Calculated properties

According to PBE+U, KGdAsP (P212121, No. 19) has a lattice constant a of 5.515 Å, a lattice constant b of 8.469 Å and a lattice constant c of 9.930 Å.
According to r2SCAN, Ta5NbC3 (Cm, No. 8) (-3% biaxial strain parallel to (100)) has a lattice constant a of 16.54 Å, a lattice constant b of 3.022 Å, a lattice constant c of 4.798 Å, a density of 14.31 g/cm³, a mean distance to the nearest neighbour of 2.152 Å and a shortest distance from C to its first shell of neighbours of 2.147 Å.
At the PBE+U level, EuDyCuS3 (Pnma, No. 62) shows a lattice constant a of 10.29 Å, a lattice constant b of 3.931 Å and a lattice constant c of 12.97 Å.
At the LDA level, ordered In0.5Ga0.5AlO3 (Cm, No. 8) (+1% biaxial strain parallel to (001)) shows a lattice constant a of 11.47 Å, a lattice constant b of 3.014 Å, a lattice constant c of 6.125 Å, a density of 5.439 g/cm³, a mean distance to the nearest neighbour of 1.866 Å and a shortest distance from O to its first shell of neighbours of 1.744 Å.
At the PBEsol level, Y2ZrO5 (Pnma, No. 62) (+2% strain applied along the [001] axis) shows a lattice constant a of 10.55 Å, a lattice constant b of 3.678 Å, a lattice constant c of 11.65 Å, a density of 5.126 g/cm³, a mean distance to the nearest neighbour of 2.120 Å and a shortest distance from O to its first shell of neighbours of 1.953 Å.
At the PBE level, Nd3Mn2Ga5Sn4 (Immm) shows a lattice constant a of 4.392 Å, a lattice constant b of 10.90 Å and a lattice constant c of 12.86 Å.
At the PBE level, ordered Hf0.5Ti0.5Si2 (F222, No. 22) (under 7.5 GPa pressure) shows a lattice constant a of 4.861 Å, a lattice constant b of 8.300 Å, a lattice constant c of 8.674 Å, a density of 6.428 g/cm³, a mean distance to the nearest neighbour of 2.565 Å and a shortest distance from Ti to its first shell of neighbours of 2.595 Å.
At the PBEsol level, SrSnS3 (Pnma, No. 62) shows a lattice constant a of 8.121 Å, a lattice constant b of 3.868 Å, a lattice constant c of 14.11 Å, a density of 4.533 g/cm³, a mean distance to the nearest neighbour of 2.628 Å and a shortest distance from Sn to its first shell of neighbours of 2.459 Å.
At the PBE+D3(BJ) level, trigonal Se (P3221) shows a lattice constant a of 4.041 Å, a lattice constant c of 5.135 Å, a density of 5.417 g/cm³, a mean distance to the nearest neighbour of 2.445 Å and a shortest distance from Se to another atom of 2.445 Å. Measurements on it find a = 4.364, c = 4.959 Å (metallic, hexagonal A8, 298 K) and a density of 4.8 g/cm³ (hexagonal-rhombohedral, gray).
According to PBEsol, Sr2ZnTeO6 (C2/m) has a lattice constant a of 9.703 Å, a lattice constant b of 5.605 Å, a lattice constant c of 5.681 Å, a density of 6.133 g/cm³, a mean distance to the nearest neighbour of 2.065 Å and a β of the conventional cell of 125.6 °. As measured, it has b = 5.62 Å (room-temperature powder XRD, on the paper's own axes).
At the PBE level, CdZn3S2Se2 (P3m1) shows a lattice constant a of 4.015 Å, a lattice constant c of 13.32 Å, a density of 4.740 g/cm³, a mean distance to the nearest neighbour of 2.441 Å, a shortest distance from Cd to its first shell of neighbours of 2.548 Å and a longest distance from Cd to its first shell of neighbours of 2.602 Å.
According to r2SCAN, RhCu2Al6 (C2/m, No. 12) (under 5 GPa pressure) has a lattice constant a of 8.001 Å, a lattice constant b of 5.813 Å, a lattice constant c of 6.464 Å, a density of 4.645 g/cm³, a mean distance to the nearest neighbour of 2.455 Å and a shortest distance from Rh to its first shell of neighbours of 2.473 Å.
According to PBEsol, Na2LiS3 (Amm2) (+2% biaxial strain in the (001) plane) has a lattice constant a of 5.260 Å, a lattice constant b of 12.99 Å, a lattice constant c of 7.241 Å, a density of 2.002 g/cm³, a mean distance to the nearest neighbour of 2.458 Å and a shortest distance from S to its first shell of neighbours of 2.138 Å.
According to PBE, TaNbCN (Cm, No. 8) (under 4.5 GPa pressure) has a lattice constant a of 7.708 Å, a lattice constant b of 2.990 Å, a lattice constant c of 5.177 Å, a density of 11.24 g/cm³, a mean distance to the nearest neighbour of 2.223 Å and a shortest distance from Nb to its first shell of neighbours of 2.225 Å.
At the PBEsol level, Pb2HfTiO6 (R3m) shows a lattice constant a of 5.680 Å, a lattice constant c of 14.07 Å, a density of 9.335 g/cm³, a mean distance to the nearest neighbour of 2.061 Å, a shortest distance from Hf to its first shell of neighbours of 2.006 Å and a longest distance from Hf to its first shell of neighbours of 2.143 Å.
At the PBEsol level, α-Tl shows a lattice constant a of 3.511 Å, a lattice constant c of 5.379 Å, a density of 11.82 g/cm³ and a mean distance to the nearest neighbour of 3.368 Å. Experiment gives it a = 3.46 Å (hex) and a density of 11.85 g/cm³ (hcp, 298 K).